First-principles data

Within PET-OMat-S (machine-learned potential), rock-salt AgCl (space group Fm-3m) is found to have a formation energy of -0.57 eV/atom. Measurements on it find a formation enthalpy of -127 kJ/mol (298.15 K).

Within hybrid DFT (HSE06), HfTi$_{3}$O$_{8}$ (space group Cmmm, orthorhombic) (under biaxial strain of +1.5% in the (010) plane) is found to have a calculated VBM–CBM gap of 3.36 eV.

Within MACE-MPA-0 (machine-learned potential), Cu$_{2}$OSe (space group P3m1, trigonal) is found to have a cell volume per atom of 15.2 Å³ per atom.

Within optB88-vdW, HfZr$_{3}$Si$_{4}$ (space group Pm, monoclinic) (applied [100]–[010] shear of +1.2%) is found to have a D(E) averaged from about 0.2 eV below to about 0.2 eV above E$_{F}$ of 0.256 states/eV per atom.

Within SevenNet-l3i5 (machine-learned potential), MnZrO$_{3}$ (space group R$\bar{3}$, rhombohedral) is found to have a cell volume per atom of 12.8 Å³ per atom.

GeBi$_{3}$SbTe$_{7}$ (space group P3m1, trigonal) (under biaxial strain of -2.25% in the (0001) plane) was studied in rVV10, where its unit cell dimension a equals 4.338 Å, its lattice parameter c equals 24.76 Å, its ρ equals 7.054 g/cm³, its average nearest-neighbour interatomic distance equals 3.087 Å, its shortest center-to-vertex distance in the Ge coordination polyhedron equals 3.037 Å and its longest Ge bond length in the first coordination shell equals 3.044 Å.

berlinite (AlPO4) (space group P3121) was studied in DFT (LDA), where its average electron effective mass equals 0.52 m0.

B2 TiPd (space group Pm-3m) was studied in DFT (r2SCAN), where its cell volume per atom equals 15.8 Å³ per atom. In experiments on TiPd (Pm-3m), the volume is 16.08 Å³/atom (diffraction).